In experiments on In0.75Ga0.25P (P63mc), the band gap is 1.6 eV (nanostructure, 10 K, photoluminescence assigned to band-to-band emission). We ran DFT (PBEsol) on GaIn3P4 [I422, no. 97] (P = 0.5 GPa) and found that its calculated band gap is 0.00 eV.
We ran r2SCAN meta-GGA on Cd2O4Si [I4/mmm, no. 139] and found that its calculated band gap is 0.98 eV.
When α-Ga4GeO8 (biaxial ε∥ = +2%, (010) plane) is calculated with PBE0@PBE, the calculated band gap is 4.57 eV.
We ran HSE06@PBE on H2KNaO2 [Pm, no. 6] (lattice fixed to that of RbNaH2O2) and found that its calculated band gap is 4.37 eV.
When InAlO3 [Cc] (-1.5% uniaxial strain along [010]) is calculated with GLLB-SC, the calculated band gap is 4.86 eV.
Experimentally, CdTe (P63mc) has a band gap of 1.47 eV (film, UV-Vis absorption). We ran HSE06@PBE on hexagonal CdTe (P = 1 GPa) and found that its calculated band gap is 1.39 eV.
We ran PBE+D3(BJ) on Ag6ZnSi [Pmm2] and found that its calculated band gap is 0.00 eV.
When AuAlO2 [P63/mmc] (on the lattice of AuGaO2) is calculated with r2SCAN meta-GGA, the calculated band gap is 0.89 eV.
Experimentally, N4Si3 (P31c) has an optical gap of 5.6 eV (powder, diffuse reflectance edge). When alpha-N4Si3 is calculated with PBE0@PBE, the calculated band gap is 6.77 eV.
We ran DFT (PBE) on CaNb2O6Ta [Amm2, no. 38] (-4.5% biaxial strain in (100), no Poisson relaxation) and found that its calculated band gap is 0.00 eV.
We ran GW (G0W0 from PBE) on InLi4O6V [Cm, no. 8] (biaxial ε∥ = +1%, (001) plane) and found that its calculated band gap is 5.17 eV.
We ran DFT-LDA on Cd2S3Zn [P3m1, no. 156] and found that its calculated band gap is 0.91 eV.